DFT results

cubic ReFeCoGe [F-43m, no. 216] / MACE-MPA-0 (machine-learned potential) / volume per atom 12.5 Å3/atom
tetragonal NbRu4Al3 [I41/amd, no. 141] / DFT-PBEsol / volume per atom 13.8 Å3/atom
rhombohedral Pb2Mg3S4Se [R3m, no. 160] / DFT (r2SCAN) / volume per atom 27.6 Å3/atom
monoclinic Ta2Nb5 [C2/m, no. 12] / SevenNet-0 (machine-learned potential) / volume per atom 18.3 Å3/atom
W2S3 [P21/m] / DFT-PBEsol / volume per atom 16.0 Å3/atom
orthorhombic Ag2CdSnS4 [Ama2, no. 40] / SevenNet-l3i5 (machine-learned potential) / volume per atom 25.4 Å3/atom
rhombohedral Hf4Mo [R-3m, no. 166] / SG4 / volume per atom 20.0 Å3/atom
Rb2CaF2I2 [I4/mmm] / DFT (r2SCAN) / volume per atom 29.5 Å3/atom
hexagonal NbW3Se6Te2 [P-6m2, no. 187], +1.6% axial strain in the [1-100] direction / r2SCAN+D3(BJ) / volume per atom 22.1 Å3/atom
trigonal HfTa6Nb2 [P-3m1, no. 164] / DFT (r2SCAN) / volume per atom 18.5 Å3/atom
Ca3Ga4Pb2 [C2/m] / PET-OMat-S (machine-learned potential) / volume per atom 25.8 Å3/atom
trigonal Sc2Ti3N4 [P-3m1, no. 164] / MACE-MPA-0 (machine-learned potential) / volume per atom 11.4 Å3/atom
rock-salt magnesium sulfide [Fm-3m, no. 225] / PET-OMAD-S (machine-learned potential) / volume per atom 17.4 Å3/atom [lab value: volume 17.61 Å³/atom (diffraction)]
B2 HfRu [Pm-3m] / LAK / volume per atom 17.4 Å3/atom [lab value: volume 16.90 Å³/atom (diffraction)]
rhombohedral bismuth telluride [R-3m, no. 166], +1.6% axial strain in the [0001] direction / GFN1-xTB (tight binding) / volume per atom 30.3 Å3/atom [lab value: unstrained Bi2Te3 (R-3m): volume 33.87 Å³/atom (diffraction)]
K3Ag2AuAs2 [P21/m] / DFT (r2SCAN) / volume per atom 27.6 Å3/atom
hexagonal ordered Rb0.5Cs0.5ScS2 [P-6m2, no. 187] / DFT (r2SCAN) / volume per atom 25.2 Å3/atom
tetragonal Y4Hf3 [I4/mmm, no. 139] / hybrid DFT (HSE06) (remark: doubtful: it relaxed to a cell whose proportions differ from the given one's by over 8%) / volume per atom 28.5 Å3/atom
Hf2Sn3S4Se6 [P3m1], +1.5% biaxial strain in the (0001) plane / rev-vdW-DF2 / volume per atom 25.0 Å3/atom
tetragonal Fe7Pd9 [I4/mmm, no. 139], under biaxial strain of +1% in the (110) plane / DFT (r2SCAN) (remark: not the ground state) / volume per atom 14.2 Å3/atom
rhombohedral V3Si2C2N3 [R3m, no. 160] / DFT (r2SCAN) (remark: doubtful) / volume per atom 8.9 Å3/atom
rhombohedral ordered Ga0.75Al0.25P0.625Sb0.375 [R3m, no. 160], under biaxial strain of +1.6% in the (11-20) plane / DFT-PBEsol / volume per atom 23.8 Å3/atom
VMnGa [I4mm] / DFT-PBEsol / volume per atom 12.3 Å3/atom
orthorhombic WSn2 [Fddd, no. 70] / hybrid DFT (HSE06) / volume per atom 20.6 Å3/atom